Benchmark for K5AuO2I2 (Pbam)

### Volume
| source | value | notes |
|---|---|---|
| GGA-PBEsol | 27 Å³/atom | calculated |
| PET-OMat-S+D3(BJ) (machine-learned potential) | 27.59 Å³/atom | calculated |
| GGA-PBE | 29.23 Å³/atom | calculated |
| WC | 27.29 Å³/atom | calculated |
| r²SCAN | 27.92 Å³/atom | calculated |
| r2SCAN+rVV10 | 27.12 Å³/atom | calculated |
| experiment | 27.84 Å³/atom | diffraction |